tetragonal MoNb2W3 (P4/mmm) | HSE06 | frequency of the lowest Γ-point optical mode (negative values denote imaginary frequencies): 89.64 cm-1
trigonal YInGa2N4 (P3m1) | r2SCAN (remark: without LO-TO splitting) | highest-frequency Γ mode without LO–TO splitting: 678 cm-1
tetragonal B2PAs (P-4m2), +1.5% biaxial strain in the (100) plane | HSE06 (remark: without LO-TO splitting) | highest-frequency Γ mode without LO–TO splitting: 774 cm-1
tetragonal CaMgAu2Al (I-4m2) | BEEF-vdW (remark: without LO-TO splitting) | highest-frequency Γ mode without LO–TO splitting: 286 cm-1
trigonal CaAg2S2 (P-3m1) | r2SCAN | average electron effective mass: 0.20 m_0
paramontroseite VO2, +2.4% biaxial strain in the (010) plane, other dimensions held | r2SCAN+rVV10 | net magnetization: 0.3 Bohr magnetons per atom
orthorhombic Y2ScInN4 (Pmmm) | MACE-MPA-0 (machine-learned potential) | cell volume per atom: 14 Å3/atom
hexagonal ZnMoN2 (P6_3/mmc), -0.75% biaxial strain in the (10-10) plane | LAK | theoretical direct gap Eg,dir: 1.872 eV
rhombohedral AuInS2 (R-3m), +2% uniaxial strain along [0001], other dimensions held | PET-MAD-S 1.6+D3(BJ) (machine-learned potential) | energy difference ΔE with respect to the unstrained lattice: 7.008 meV atom⁻¹ | uniaxial tensile stress (negative in compression): 4.713 GPa
Nb6V4CrFe (C2/m) | LDA | N(E) within ~0.4 eV of EF: 1.224 states/eV per atom
LiIBr2 (R-3m) | SevenNet-l3i5 (machine-learned potential) | bulk modulus B0: 15 GPa
tetragonal Fe8Co2SnSi (I4/mmm) | r2SCAN+rVV10 | net magnetization: 2.0 Bohr magnetons per atom
Ba2TiOS3 (Immm), on the lattice of Ba2HfOS3 | PBEsol+U (remark: without LO-TO splitting) | highest-frequency Γ mode without LO–TO splitting: 338 cm-1
antiperovskite Sr3SnO, -1.2% biaxial strain in the (001) plane | r2SCAN | frequency of the lowest Γ-point optical mode (negative values denote imaginary frequencies): 84.74 cm-1
Hf2Zr2CN3 (P-3m1) | HSE06 | formation enthalpy: -1.6 eV/atom
tetragonal BeCu2Cl4 (I-42m) | PBEsol+D3(BJ) | cell volume per atom: 19 Å3/atom
CsSrTlI6 (P312) | r2SCAN | formation enthalpy: -1.3 eV/atom
orthorhombic CaAlSi (Cmcm) | HSE06 (remark: doubtful: it includes the strain energy of another functional's geometry) | formation enthalpy: -0.3 eV/atom
Ba2AgO2I (R-3m) | PET-OMAD-S (machine-learned potential) | modulus of rigidity (Hill average): 13.96 GPa | aggregate Young's modulus Y (VRH): 37.57 GPa | c11: 64.79 GPa | c12: 33.83 GPa | c13: 26.09 GPa | c33: 63.20 GPa
rhombohedral BaPt3 (R-3m), -3% uniaxial strain along [11-20] | MACE-MPA-0 (machine-learned potential) | energy difference ΔE with respect to the unstrained lattice: 13.64 meV atom⁻¹ | uniaxial tensile stress (negative in compression): -5.801 GPa
orthorhombic GaCl (Cmcm), +1.6% uniaxial strain along [001] | B1WC | theoretical bandgap energy: 0.9 eV
hexagonal NbAuAl (P-6m2) | WC | theoretical bandgap energy: 0.0 eV
rhombohedral Sc2ZnSnO6 (R3), +2% uniaxial strain along [0001], other dimensions held | r2SCAN | static relative permittivity: 19
LiNaSO4 (I-4) | MACE-MPA-0 (machine-learned potential) | cell volume per atom: 14 Å3/atom [experiment: LiNaSO4 (P31c): volume = 11.83 Å³/atom (296 K, diffraction)]